Computed values

formula; symmetry; case; functional; remark; result; experimental value
BaSrTe2; R3m; -; PBEsol+D3(BJ); -; hole effective mass (harmonic mean over directions) 0.341 m0; -
AgAuMg2(110); Fm-3m; 9.2 Å thick; HSE06; -; E_vac − EF 4.08 eV; -
AlCa3O; Pm-3m; tantalum at the calcium position, 1-in-24 replacement; GGA-PBEsol; doubtful; ΔE_sub 2.28 eV; -
AlGaIn3P6Sc; C2; -; PET-OMAD-S (machine-learned potential); -; E_form -0.39 eV/atom; -
AlB2-type MgB2; P6/mmm; (10-11) surface, 12.7 Å film; HSE06; -; E_vac − EF 3.42 eV; -
AgPd2Sc; P4/mmm; -; LDA; doubtful: the average over energy may be far from the value at the Fermi level itself, and can even change the other way; DOS near EF (about ±0.4 eV) 0.582 states/eV per atom; -
GdInPd; P-62m; -; GGA-PBEsol; -; "a-axis length 7.588 Å; c 3.887 Å; ρ 9.729 g cm⁻³; mean nearest-neighbour distance 2.862 Å; shortest nearest-neighbor distance 2.751 Å"; a = 7.649, c = 3.886 Å (Fe2P type)
BaBiO6Pt; P312; -; WC; -; DOS near EF (about ±0.4 eV) 0.614 states/eV per atom; -
S6TiZr2; C2/m; freestanding sheet, 2 ML; rVV10; -; cleavage energy Ecl 0.40 J m-2; -
AuCuMg4Rh2; R-3m; neutral gold vacancy, 32-atom supercell, referenced to the pure elements; optB86b-vdW; doubtful: it includes the strain energy of another functional's geometry; energy of formation 1.50 eV; -
SSe7TaW3; Pm; neutral selenium vacancy (site 2 of 7), 24-atom supercell, referenced to the pure elements; HSE06; doubtful: it includes the strain energy of another functional's geometry; energy of formation 3.04 eV; -
Ga4SSe3; Cm; freestanding sheet, 1-layer; PET-OMat-S+D3(BJ) (machine-learned potential); -; E_form -0.54 eV/atom; -
CoSTe; -; selenium at the sulfur position in a sheet, 1-in-12 replacement; GGA-PBEsol; -; ΔE_sub 0.12 eV; -
lanthanum pyrosilicate; C2/m; -; GGA-PBEsol; -; E_form -3.23 eV/atom; -
Au3La2Zn6; P31m; neutral antisite gold on the zinc sublattice (8-fold site), 33-atom supercell, referenced to the pure elements; PET-OMat-S (machine-learned potential); -; energy of formation -0.41 eV; -
BaLa2MgO5; Immm; neutral barium vacancy, supercell of 45 atoms; DD-r2SCANH; -; "calculated max. energy gap near EF 4.179 eV; total spin moment ms of the cell 2 μB; largest local spin magnetic moment μ_spin 0.188 μB"; -
Fr2Te3Zn2(010); C2/m; 4.5 Å thick; r²SCAN; doubtful: the cells may differ in a second way, such as a distortion that only some of them made, so their differences needn't come from the stated change; CBM depth below vacuum 1.91 eV; -
MgSb4Te7; P-3m1; lead at the antimony position (site 2 of 2), 1-in-12 replacement; HSE06+D3(BJ); doubtful: the k-mesh, or the interpolation on it, may be too coarse; calculated max. energy gap near EF 0.465 eV; -
HfPd4Zn5; P4/mmm; -; HSE06; doubtful: it includes the strain energy of another functional's geometry; E_form -0.60 eV/atom; -
Bi2STe2; C2/m; -; rev-vdW-DF2; -; volume 31.7 A^3/atom; Bi2STe2 (R-3m): volume 32.29 Å³/atom (diffraction)
CoFe2Se4(010); C2/m; 3.5 Å thick; PBEsol+DMFT; -; "max. long-lived d moment (PM state) 1.245 μB; largest instantaneous d-electron local moment 2.207 μB; quasiparticle mass renormalisation 2.308"; -
Co2Cu3Ni2; C2/m; -; PET-OMat-S (machine-learned potential); -; volume 11.2 A^3/atom; -
Ag2Ga2SeTe3; C2; phosphorus at the tellurium position (site 2 of 2), 1-in-12 replacement; HSE06; doubtful: it includes the strain energy of another functional's geometry; ΔE_sub 1.44 eV; -
AlCo2Cu2(10-11); R-3m; 4.4 Å thick; HSEsol; doubtful: it includes the strain energy of another functional's geometry; surface energy σ 0.72 J m-2; -
Au5Ta; P4/mmm; neutral gold vacancy (site 2 of 3), supercell of 24 atoms; HSE06; -; DOS near EF (about ±0.4 eV) 0.384 states/eV per atom; -
YNi2CuGa4; R-3m; (11-20) surface, 4.1 Å film; HSEsol; -; DOS near EF (about ±0.2 eV) 0.458 states/eV per atom; -
HfSiO4; I41/amd; V substituting for Hf, 12.5% V; GGA-PBEsol; -; "total spin moment ms of the cell 1 μB; largest local spin magnetic moment μ_spin 0.902 μB"; -
germanium disulphide; Pc; iridium at the germanium position (site 5 of 6), 1-in-12 replacement; DD-r2SCANH; -; "calculated gap between the highest occupied and lowest unoccupied levels 1.905 eV; total spin moment ms of the cell 1 μB; largest local spin magnetic moment μ_spin 0.421 μB"; -
BInNP; Cm; -; PET-MAD-S 1.6 (machine-learned potential); -; volume 15.8 A^3/atom; -
bismuth selenide iodide; P21/m; -; rVV10; -; "hole effective mass (harmonic mean over directions) 0.771 m0; VRH shear modulus G 8.85 GPa; Young's modulus E in the Hill approximation 23.19 GPa; ν_VRH 0.310"; -
Ag3Cl4Li(100); I-42m; 14.5 Å thick; HSE06; -; surface energy σ 0.28 J m-2; -
Au3MgZr2(101); P4/mmm; 11.9 Å thick; r2SCAN+D3(BJ); -; DOS near EF (about ±0.2 eV) 0.789 states/eV per atom; -